How well do first-principles methods describe C6Cl6 (P21/c)?

Formation energy. Calculations give -0.163 eV/atom with r2SCAN+D3(BJ)-ATM, -0.162 eV/atom with r2SCAN+D3(BJ), -0.188 eV/atom with rVV10, -0.131 eV/atom with r2SCAN+rVV10, -0.107 eV/atom with HSE06+D3 and -0.159 eV/atom with PET-MAD-S 1.6+D3(BJ) (machine-learned potential). Measurements give -127.6 kJ/mol, or -0.1102 eV/atom (formation enthalpy, 298 K, quoted from CRC Handbook).

Bulk modulus. Calculations give 11.04 GPa with PET-MAD-S 1.6+D3(BJ) (machine-learned potential), 13 GPa with r2SCAN+rVV10, 11.17 GPa with r2SCAN+D3(BJ) and 14.84 GPa with rVV10. In the lab it is 8.4 GPa (experimental value quoted from Vaidya and Kennedy 1971).